{"formula": "filled skutterudite PrRu4P12", "xc": "r²SCAN+D3", "bulk modulus B_0 [GPa]": 181, "experiment": "bulk modulus 207 GPa (filled skutterudite)"}
{"formula": "mullite-type BiMn2O5", "xc": "r²SCAN0", "bulk modulus B_0 [GPa]": 152, "experiment": "bulk modulus 138 GPa (synchrotron powder XRD in diamond anvil cell)"}
{"formula": "Ti2SnC MAX phase", "xc": "optB86b-vdW", "bulk modulus B_0 [GPa]": 144, "experiment": "bulk modulus 152 GPa (MAX phase)"}
{"formula": "perovskite KNiF3", "sg": "Pm-3m, no. 221", "xc": "PBEsol, Reuss's bound at 300 K, on the crystal relaxed again in that", "bulk modulus B_0 [GPa]": 80, "experiment": "bulk modulus 85 GPa (from the measured elastic constants of Rousseau et al. 1974)"}
{"formula": "cassiterite (SnO2)", "xc": "RPBE", "bulk modulus B_0 [GPa]": 157, "experiment": "bulk modulus 200 GPa (cassiterite, isothermal)"}
{"formula": "CrOCl", "sg": "Pmmn, no. 59", "xc": "SCAN, Reuss's bound, as under hydrostatic pressure", "bulk modulus B_0 [GPa]": 15, "experiment": "bulk modulus 29 GPa (orthorhombic FeOCl-type layered ambient phase, single crystal, single-crystal x-ray diffraction in diamond anvil cell)"}
{"formula": "A15 Cr3Si", "xc": "PBE0", "bulk modulus B_0 [GPa]": 98}
{"formula": "Ti3SiC2", "sg": "P63/mmc", "xc": "revPBE+D3", "bulk modulus B_0 [GPa]": 206, "experiment": "bulk modulus 187 GPa (polycrystal)"}
{"formula": "Fe2P", "sg": "P-62m", "xc": "RPBE", "bulk modulus B_0 [GPa]": 206, "experiment": "bulk modulus 165 GPa (powder)"}
{"formula": "strontianite (SrCO3)", "xc": "revPBE+D3, Reuss's bound, as under hydrostatic pressure", "bulk modulus B_0 [GPa]": 55, "experiment": "bulk modulus 62 GPa (powder, high-pressure X-ray diffraction)"}
{"formula": "B1 CaTe", "xc": "B3LYP", "bulk modulus B_0 [GPa]": 36, "experiment": "bulk modulus 42 GPa (NaCl type, mean cation polyhedral modulus, equals crystal's by symmetry)"}
{"formula": "rutile MnF2", "sg": "P42/mnm, no. 136", "xc": "LAK", "bulk modulus B_0 [GPa]": 101, "experiment": "bulk modulus 89.1 GPa (rutile, 293 K, isothermal, Hill average of single-crystal constants, pulse ultrasonic)"}